Calculated properties

| formula | space group | system | functional | remark | calculated band gap [eV] | observed |
|---|---|---|---|---|---|---|
| ScInGa2O6 | Cm | - | revPBE | - | 1.96 | - |
| Au2Cs2Br3Cl3 | Fmm2 | - | r²SCAN+D3(BJ) | - | 0.46 | - |
| MgPbLi2AsPO8 | P3 | - | HSE06 hybrid DFT | - | 5.98 | - |
| V2Ti2Si3Ge | Pm | -2.4% uniaxial strain along [100] | rSCAN | - | 0.00 | - |
| ordered W0.5Mo0.5O3 | P21 | - | PW91 | - | 1.11 | - |
| α-GeSe | Pnma | +1.5% uniaxial strain along [001] | r²SCAN+rVV10 | - | 1.02 | unstrained GeSe (Pnma): band gap = 1.08 eV (powder, optical reflectance) |
| Pb2SrBaO6 | Imm2 | +3% shear strain between [100] and [010] | PBE0@PBE | - | 1.48 | - |
| ZnHgCd2Se4 | Cm | +2% biaxial strain in the (001) plane | r²SCAN+D3(BJ) | - | 0.47 | - |
| InZr2N2 | I4/mmm | at 2 GPa | r2SCAN meta-GGA | - | 0.00 | - |
| ordered ZnSe0.75Te0.25 | P3m1 | - | HSE06 hybrid DFT | - | 1.53 | - |
| SnHfO4 | I41/a | - | HSE06@PBE | - | 4.85 | - |
| SnInHgO4 | Pmc21 | - | HSEsol | - | 0.00 | - |
| SnFeRu2 | Fm-3m | +2.4% biaxial strain in the (001) plane | WC | - | 0.00 | - |
| rock-salt YN | Fm-3m | +1.6% biaxial strain in the (001) plane | SCAN | - | 0.51 | unstrained YN (Fm-3m): band gap = 1.5 eV |
| L10 CuAu | - | at 3 GPa | DFT (PBE) | - | 0.00 | - |
| Ti2LaKO6 | Amm2 | +1% uniaxial strain along [001] | PBEsol+U | - | 2.40 | - |
| ordered Mg0.5Zn0.5O | R-3m | - | PBE0+D3(BJ) | - | 4.88 | Mg0.5Zn0.5O (alloy): band gap = 4.5 eV (film) |
| MoAsBr | R3m | at 2 GPa | GW (G0W0@PBE) | - | 0.59 | - |
| TiSi3O8 | C2 | - | HSE06 hybrid DFT | - | 6.16 | - |
| In2GaAlO6 | P-6m2 | - | MS2 | - | 2.05 | - |
| CuNiCo10 | P3m1 | +1.6% biaxial strain in the (0001) plane, other dimensions held | DFT (PBE) | - | 0.00 | - |
| Bi3SbTe6 | Pm | +4.5% biaxial strain in the (001) plane | PBE+D3(BJ) | doubtful: the gap is so narrow that the bands may be crossed or inverted | 0.03 | - |
| ordered Ge0.25Si0.75O2 | P321 | P321 order with 12% unlike pairs | HSE06@PBE | - | 5.92 | - |
| Sc2Ge2Te5 | P-3m1 | at 2 GPa | PBEsol0 | - | 1.46 | - |
| ordered GeS0.5Se0.5 | Pmn21 | +3.6% shear strain between [100] and [001] | HSE06@PBE | - | 1.42 | unstrained GeS0.5Se0.5 (alloy, Pnma): band gap = 1.28 eV (optical absorption) |
| MoNa2O4 | Fd-3m | +2% biaxial strain in the (001) plane | HSE06@PBE | - | 6.29 | unstrained MoNa2O4 (Fd-3m): optical gap = 4.57 eV (absorption edge from [F(R)hv]^2 plot, UV-Vis diffuse reflectance) |
| SnPtS4 | P2/m | -1.5% biaxial strain in the (001) plane | HSE06@PBE | doubtful: the k-points may have missed a band edge, or a crossing of bands | 1.19 | - |
| HgTe | P3221 | - | HSE06 hybrid DFT | - | 1.17 | HgTe (F-43m): band gap = 0 eV (a semimetal, at an unstated temperature) |
| ordered Nb0.4Ta0.6C | C2/m | - | LDA (VWN) | - | 0.00 | - |
| Pb2BiTaO6 | Amm2 | - | DFT (PBE) | - | 1.56 | - |
| ordered Sn0.25Si0.75 | R3m | -3% uniaxial strain along [0001] | DFT (PBE) | - | 0.19 | - |
| rock-salt RbCl | Fm-3m | - | GW (G0W0@PBE) | - | 7.83 | band gap = 8.29 eV |